rock-salt PbSe [Fm-3m] was studied in DFT-PBEsol, where its calculated band gap equals 0.17 eV. Experimentally, PbSe (Fm-3m) has a band gap of 0.26 eV (NaCl type, at L).
Heusler MnNi₂Ge [Fm-3m, cubic] was studied in PET-OMat-S (machine-learned potential), where its volume equals 12.1 Å³/atom.
KTiOSe [Pmm2] (+1.5% biaxial strain in the (100) plane, other dimensions held) was studied in DFT-PBEsol, where its density of states within about 0.2 eV of the Fermi level equals 0.542 states/eV per atom, its mean Fermi velocity equals 1.964 10⁵ m/s, its spin polarisation near the Fermi level equals 96.59 %, its largest spin moment on one atom equals 0.573 μB and its mean in-plane stress, positive in tension equals 1.494 GPa.
Within PW91, Ag₅CuSn₂ [Pmm2, orthorhombic] is found to have a formation energy of 0.03 eV/atom.
Au3Cu [Pm-3m] (+1% biaxial strain in the (001) plane) was studied in EAM (force field), where its volume equals 15.8 Å³/atom. In the lab, unstrained Au3Cu (Pm-3m) shows a volume of 15.58 Å³/atom (diffraction).
Within PET-OMat-S (machine-learned potential), Au3In3N2Bi2 [P4mm] is found to have a volume of 22.2 Å³/atom.
MgSc₂C₂ [P-6m2, hexagonal] (-1% biaxial strain in the (0001) plane) was studied in DFT-PBE, where its lowest optical phonon at the zone centre (negative if imaginary) equals 103.3 cm⁻¹.
copper silver selenide [Cmcm, orthorhombic] (at 15 GPa) was studied in DFT (LDA), where its calculated band gap equals 0.00 eV.